* cubic potassium hexachlororhenate(IV), uniaxial [001] strain of +1.5%: GGA-PBEsol (remark: not the ground state) largest on-site spin moment 2.293 μ_B, ΔE vs. the undeformed cell 0.231 meV atom⁻¹, uniaxial stress σ (positive in tension) 0.251 GPa; vs expt.: unstrained K2ReCl6 (Fm-3m): ordered moment = 2.6 μB (for Re, neutron diffraction)
* LiFeF6 [R-3]: r2SCAN meta-GGA largest on-site spin moment 2.533 μ_B
* AgMnO2 [P-1]: PBE0 largest on-site spin moment 3.732 μ_B
* MgMnCl6 [P312]: TASK largest on-site spin moment 3.267 μ_B
* Hf2Mo2TiO10 [R3m]: TPSS largest on-site spin moment 1.777 μ_B
* Sr2RuAlO6 [Fm-3m]: HSE12s (remark: not the ground state) largest on-site spin moment 2.170 μ_B
* CoNi5Cu4 [P4/mmm], uniaxial ε_[100] = -2.4%, ε_⊥ = 0: GGA-PBEsol largest on-site spin moment 1.629 μ_B, uniaxial stress σ (positive in tension) -9.328 GPa
* Pr2Zr2O5S2 [I4/mmm], -1.5% isotropic strain within the (001) plane: HSE06 hybrid DFT largest on-site spin moment 1.902 μ_B
* cobalt metaborate [C2/c], spin-parallel state: DFT-LDA largest on-site spin moment 2.547 μ_B
* KSmO2 [R-3m], uniaxial ε_[11-20] = +2.25%, ε_⊥ = 0: HSE06 hybrid DFT largest on-site spin moment 4.916 μ_B
* VZrS2Se2 [P-3m1], at 2 GPa: HSE06 hybrid DFT largest on-site spin moment 1.359 μ_B
* FePd2Cu [I4/mmm], 90° spin spiral: r2SCAN meta-GGA largest on-site spin moment 3.474 μ_B, energy relative to the FM-initialized state 96.77 meV per Fe atom
* pentavanadium octasulfide [C2/m], +1% isotropic strain within the (100) plane: r2SCAN meta-GGA largest on-site spin moment 1.971 μ_B, ΔE vs. the undeformed cell 1.719 meV atom⁻¹, average in-plane stress (tensile positive) 1.638 GPa; vs expt.: unstrained V5S8 (C2/m): ordered moment = 1.5 μB (for V, neutron diffraction)
* wolframite-type nickel molybdate [P2/c], moments aligned ↑↑↓: r2SCAN meta-GGA largest on-site spin moment 1.573 μ_B, total energy relative to the ferromagnetically initialised calculation -17.71 meV per Ni atom; vs expt.: NiMoO4 (C2/m): ordered moment = 1.45 μB (for Ni, 1.5 K, neutron powder diffraction)
* BaCuNiF6 [C2]: GGA-PBEsol largest on-site spin moment 1.713 μ_B
* VAlO3 [P6_3/mmc], spin-parallel state: r2SCAN meta-GGA largest on-site spin moment 1.869 μ_B
* Fe3Co6Ni2Pd4 [Cm], Cm-type order, 67% pairs of dissimilar atoms: HSE06 hybrid DFT largest on-site spin moment 3.287 μ_B
* vanadium disulfide [Pa-3], collinear uudd ordering: LDA+U largest on-site spin moment 2.185 μ_B, energy with respect to the calculation started from parallel spins 101.0 meV per V atom
* Sr3Li2Fe2O5Se2 [I4/mmm]: PBEsol+U largest on-site spin moment 4.276 μ_B
* FeBr3 [R-3], at 2 GPa: mBEEF largest on-site spin moment 3.886 μ_B; vs expt.: FeBr3 (R-3) at ambient pressure: ordered moment = 4.9 μB (single crystal, for Fe, 4.8 K, single-crystal neutron diffraction)
* C14H8Fe2N6O4S4 [P-1], at 2 GPa: DFT-LDA largest on-site spin moment 1.603 μ_B
* BaOsF6 [R-3m]: PBEsol+SOC largest on-site spin moment 1.144 μ_B, maximum absolute m_orb over all atomic sites 0.458 μ_B
* SrBiFeZrO6 [R3]: optB88-vdW+U (remark: not the ground state) largest on-site spin moment 4.257 μ_B
* CuZn2P2O8 [P-1]: PBEsol+U largest on-site spin moment 0.700 μ_B
* RuF2I2 [Cmmm]: GGA-PBEsol (remark: not the ground state) largest on-site spin moment 0.172 μ_B
* LiCr11O17 [R3m]: r2SCAN meta-GGA largest on-site spin moment 3.360 μ_B
* C6H6Cl6FeO9Ru2 [P-1], at 1 GPa: vdW-DF-cx largest on-site spin moment 3.516 μ_B
* NiNbGe2 [P4/nmm], AFM stacking of FM (110) layers: GGA-PBEsol largest on-site spin moment 0.001 μ_B, relative energy E_rel (FM-initialized state taken as zero) 5.32 meV per Ni atom
* C6H16CoN10O8 [P-1], +3.6% biaxial (001) strain at constant perpendicular cell length: r²SCAN+D3(BJ) largest on-site spin moment 2.685 μ_B
* Rh2Co [Cm], spin-parallel state: DFT-LDA largest on-site spin moment 1.629 μ_B
* AmI2 [P21/c]: GGA-PBEsol largest on-site spin moment 6.628 μ_B
* CmCl3 [P6_3/m]: r2SCAN meta-GGA largest on-site spin moment 6.779 μ_B